First-principles data

rhombohedral Cd3LaSe5Tl [R3m] | r²SCAN+rVV10 | maximum eigenvalue of the hole effective-mass tensor: 1.17 m_e | vertical energy spacing from the valence band edge to the next band below: 0.50 eV | smallest splitting between the lowest and next conduction bands near the conduction band minimum: 0.66 eV | closest approach in energy of the top valence band to the next lower band around the VBM: 0.32 eV | energy of the lowest opposite-spin conduction state above the conduction band minimum: 0.00 eV | magnitude of the exchange splitting of the valence band edge: 0.00 eV
Li2MnO2F [C2/m] | harmonic phonons (r²SCAN+U, with PBEsol+U's Born charges) | r2SCAN+U frequency of the lowest zone-center optical mode (imaginary reported as negative): 122 1/cm | highest Γ-point phonon frequency without LO-TO splitting (r2SCAN+U): 656 1/cm | lowest vibrational frequency among modes that double the unit cell (r2SCAN with Hubbard U, negative for an unstable mode): 62 1/cm | lowest phonon frequency ω_min in r2SCAN+U (negative if imaginary, otherwise set to 0): 0 1/cm | phonon ω_max (r2SCAN+U): 715 1/cm | average vibrational frequency from r2SCAN with a Hubbard U correction: 346 1/cm
tetragonal H2LiPt [I41/amd] | r2SCAN | total magnetic moment per atom: 0.00 μB per atom
cubic NpO6Rb2Sc [Fm-3m] | r2SCAN | ΔE_f: -2.80 eV/atom
cubic HLaO2 [P213] | a learned potential, quasi-harmonic to first order, on a structure that the potential relaxed and DFT didn't | average linear thermal expansion coefficient at room temperature (machine-learning potential): 5.1 ppm/K | MLIP-predicted mean CLTE, 300 K to 1000 K: 6.8 ppm/K | Grüneisen γ (300 K, ML potential): 0.75 | α_V K_T (300 K, ML potential): 1.61 MPa/K | a-axis CTE at room temperature (MLIP): 5.1 ppm/K | linear thermal expansion coefficient along the b axis at room temperature from a machine-learned potential: 5.1 ppm/K
tetragonal IrPa3 [I-42m] | r²SCAN, from the Fermi surface | average plasma frequency: 2.04 eV
triclinic HLiO4W [P-1] | r2SCAN | ΔE_f: -2.08 eV/atom
triclinic Hf3O8Th [P1] | r2SCAN | total magnetic moment per atom: 0.00 μB per atom
Li2BeO2 [Pbcn] | r2SCAN | ΔE_f: -2.36 eV/atom
hexagonal As2AuK5 [P63/mmc] | r²SCAN+rVV10 with independent particles and HSE06's gap | ε_∞ (IPA): 6.10 | polarization anisotropy of the absorption onset: 0.08 eV | α at λ = 589 nm: 6.98 per μm
orthorhombic AlMgSi [Pnma] | PBE | volume per atom: 17.9 A^3/atom
cubic CdLiMgSn [F-43m], wavelength: 250, thickness: 10 | PBEsol | b* color value (+ yellow, − blue): 12 | CIELAB chroma C*_ab: 12 | total solar absorptance of a smooth, flat surface: 22 % | luminous transmittance in daylight (10 nm film): 27 % | spectral width of the hyperbolic region: 0.00 eV | difference in %R between polarizations (λ = 250 nm): 0 points
PbHfO3 [P4mm] | HSE06 | volume per atom: 14.3 A^3/atom; vs observed: PbHfO3 (Pbam): volume 14.10 Å³/atom (100 K, diffraction)
hexagonal BiEr2In3O9 [P63cm], temperature: 300 | Boltzmann equation in PET-OMat, on a structure that the potential relaxed and DFT didn't | isotropic average of the lattice thermal conductivity κ_l at room temperature from MLP-based BTE calculations: 4.64 W/m·K | lattice thermal conductivity (LTC) along the highest-LTC direction, MLFF-based BTE, 300 K: 5.50 W/m·K | smallest principal value of the MLIP-based BTE lattice thermal conductivity tensor at room temperature: 4.21 W/m·K | lattice thermal conductivity anisotropy ratio κ_max/κ_min at room temperature (BTE, machine-learned potential): 1.31 | mean phonon thermal conductivity κ_ph at room temperature for isotopically pure material (Boltzmann transport, machine-learned force field): 4.74 W/m·K | avg. phonon linewidth/frequency (300 K, BTE, ML potential): 3.1 %
rhombohedral Bi2CdTe4 [R-3m] | HSE06 | theoretical band gap: 0.76 eV
monoclinic tellurium dioxide [P21/c] | r2SCAN | m_e*: 0.69 m_e